When Ba2BiFeS5 (Pnma) is measured, the volume is 26.52 Å³/atom (293 K, diffraction). Ba2BiFeS5 (Pnma) was studied in revPBE, where its cell volume per atom equals 28.6 Å3/atom.
Measurements on RbI (Fm-3m) find a band gap of 6.1 eV (rocksalt). Within HSEsol, rocksalt rubidium iodide (No. 225) is found to have a computed band gap of 4.79 eV.
nickel phosphorus trisulfide (No. 12) was studied in BLYP (remark: it relaxed far from the starting structure; in its own antiferromagnetic order), where its magnetic moment per atom equals 0.00 μ_B/atom.
CdCl2-type CoCl2 (R-3m) was studied in r2SCAN+D3, with HSE06's ε∞ (remark: D3 may have made this false), where its static dielectric constant κ equals 5.4.
As measured, PrPt (Cmcm) has a formation enthalpy of -206.9 kJ/mol, or -1.072 eV/atom (298 K, high temperature calorimetry). Within r2SCAN+D4, PrPt (Pnma) is found to have a ΔEf of -1.19 eV/atom.
monoclinic bismuth iron molybdate was studied in PBE, where its ΔEf equals -1.62 eV/atom.
rhenium tetraboride (No. 194) was studied in PBE, where its c33 equals 1006 GPa, its c44 equals 174 GPa and its c66 equals 222 GPa.
O'3-sodium nickel oxide (No. 12) was studied in revTPSS, where its magnetic moment per atom equals 0.25 μ_B/atom.
Within MS2, CeRhAs (No. 62) is found to have a c33 of 230 GPa, a c44 of 57.7 GPa and a c66 of 47.9 GPa.
Within PBE, PrFe4P12 (Im-3) (remark: 4f moments left out) is found to have a magnetic moment per atom of 0.00 μ_B/atom.
Within revPBE, Pr3Ga3Ge2O10S3 (No. 190) is found to have an a-axis lattice constant of 10.309 Å and a lattice parameter c of 7.516 Å.
Experimentally, Tl3VS4 (I-43m) has a volume of 26.41 Å³/atom (diffraction). Tl3VS4 (I-43m) was studied in PBE+U, where its cell volume per atom equals 28.4 Å3/atom.
orthorhombic potassium perchlorate (on the r2SCAN+D4 structure) was studied in r2SCAN, where its high-frequency dielectric constant equals 2.22.
In experiments on K4Si23 (Pm-3n), the volume is 20.24 Å³/atom (diffraction). K4Si23 clathrate was studied in BLYP, where its cell volume per atom equals 21.5 Å3/atom.
In experiments on Mg2Ge (Fm-3m), a = 6.389 Å (anti-fluorite, 298 K). antifluorite magnesium germanide (No. 225) was studied in r2SCAN0, where its a-axis lattice constant equals 6.350 Å.
Experiment gives Ta2AlC (P63/mmc) a = 3.079, c = 13.854 Å (polycrystal, experiment). Within PBE0, Ta2AlC MAX phase (No. 194) is found to have an a-axis lattice constant of 3.079 Å and a lattice parameter c of 13.863 Å.
Within HSE06, bismuth tellurochloride (No. 186) is found to have a cell volume per atom of 36.1 Å3/atom.
Experiment gives Cu2ZnGeSe4 (I-42m) a volume of 21.73 Å³/atom (diffraction). stannite copper zinc germanium selenide (No. 121) was studied in r2SCAN, where its cell volume per atom equals 21.8 Å3/atom.
Experiment gives Ca4LaO(BO3)3 (Cm) a = 8.168, b = 16.081, c = 3.63 Å (X-ray diffraction, on the paper's own axes). lanthanum calcium oxyborate (No. 8) was studied in vdW-DF3-opt2, where its a-axis lattice constant equals 8.127 Å, its lattice parameter b equals 16.041 Å, its lattice parameter c equals 3.614 Å and its β angle equals 101.32 deg.
Measurements on LiLuF4 (I41/a) find a = 5.132, c = 10.59 Å (scheelite type). lithium lutetium fluoride (No. 88) was studied in BEEF-vdW, where its a-axis lattice constant equals 5.216 Å and its lattice parameter c equals 10.773 Å.
Experiment gives YF3 (Pnma) a formation enthalpy of -1720.8 kJ/mol. orthorhombic yttrium fluoride was studied in PBE+D3, where its ΔEf equals -4.17 eV/atom.
Measurements on KSb (P21/c) find a band gap of 0.9 eV. Within G₀W₀@HSE06, KSb (P21/c) (on the r2SCAN+rVV10 structure) is found to have a computed band gap of 1.62 eV.
When Cd3P2 (Pn-3m) is measured, the volume is 22.25 Å³/atom (diffraction). tetragonal cadmium phosphide was studied in r2SCANh, where its cell volume per atom equals 23.7 Å3/atom.
As measured, CuGaTe2 (I-42d) has a band gap of 1.23 eV (chalcopyrite). Within LAK, chalcopyrite copper gallium telluride (on the r2SCAN+rVV10 structure) is found to have a computed smallest direct band-gap energy Eg,dir of 1.02 eV.